cubic K2LiAlH6 was studied in GGA-PBEsol, where its bulk elastic modulus equals 32 GPa.
Within HSE06, the (100) surface of BaIrGe in P4/nmm (6.3 Å film) is found to have an electronic DOS in a window of about ±0.2 eV centered on the Fermi energy of 0.357 states/eV per atom.
Within HSE06, tetragonal Sc2Zn (1 0 0) in I4/mmm (t_film = 4.9 Å) is found to have an electronic DOS in a window of about ±0.2 eV centered on the Fermi energy of 0.738 states/eV per atom.
Within GGA-PBEsol, a (100) film of LaPdSb2 (about 9 Å thick) is found to have an E_vac − E_F of 3.78 eV.
Within r2SCAN+D4+SOC, Al substituting for Hg in KHgC2N2I in Cmcm (1 in 6) (remark: doubtful: it includes the strain energy of another functional's geometry) is found to have a ΔE_sub of -0.03 eV.
orthorhombic Pt2Al (1 0 0) in Pnma (t_film = 10.8 Å) was studied in r2SCAN+SOC, where its electronic DOS in a window of about ±0.2 eV centered on the Fermi energy equals 0.395 states/eV per atom.
A neutral Zn-on-Mg antisite defect (Zn_Mg) (next to 3 Mg, 1 Sn and 12 Zn) in trigonal Mg3Zn8Sn in P3m1 (36-atom supercell) was studied in HSE06, where its electronic DOS in a window of about ±0.4 eV centered on the Fermi energy equals 0.242 states/eV per atom.
Tl substituting for In in Y6In2N in Fm-3m (1 in 8) was studied in optB88-vdW (remark: doubtful: it includes the strain energy of another functional's geometry), where its ΔE_sub equals 0.26 eV.
Within HSE06, a (100) film of Sc3SiN (approximately 9 Å thick, indexed in the ordered unit cell, with Ga on the outermost Sc sites) is found to have a calculated energy band gap of 0.00 eV.
ε-Fe5Al8 was studied in optB86b-vdW, where its electronic DOS in a window of about ±0.4 eV centered on the Fermi energy equals 0.569 states/eV per atom, its DOS spin polarization near E_F equals -52.19 % and its largest atomic spin magnetic moment equals 1.781 μB.
Ba substituting for Cs in Cs2PdF4 in P4/mmm (1 in 8) was studied in revPBE0, where its calculated energy gap between occupied and unoccupied states equals 0.000 eV, its net μ_spin per cell equals 1 μB and its largest atomic spin magnetic moment equals 0.216 μB.
Within HISS, tetragonal Ta5Mo4Pt in P4/mmm is found to have an electronic DOS in a window of about ±0.2 eV centered on the Fermi energy of 0.423 states/eV per atom.
Within N12-SX, tetragonal SrCuSeF (1 0 0) in P4/nmm (t_film = 8.0 Å) is found to have a calculated smallest direct gap of 2.203 eV. When SrCuSeF (P4/nmm) is measured, the optical gap is 2.8 eV (at an unstated temperature, by optical transmission, on a film).
monoclinic Ti3V2N4 (0 0 1) in C2/m (t_film = 6.2 Å) was studied in GGA-PBEsol, where its electronic DOS in a window of about ±0.2 eV centered on the Fermi energy equals 0.790 states/eV per atom.
The (110) surface of AgCu3 in Imma (7.9 Å film) was studied in r²SCAN, where its E_vac − E_F equals 4.34 eV.
Within r²SCAN, a sheet of orthorhombic WMoSSe3 in Pmc21 (1-layer slab) (remark: doubtful) is found to have a valence band maximum below the vacuum level of 5.70 eV.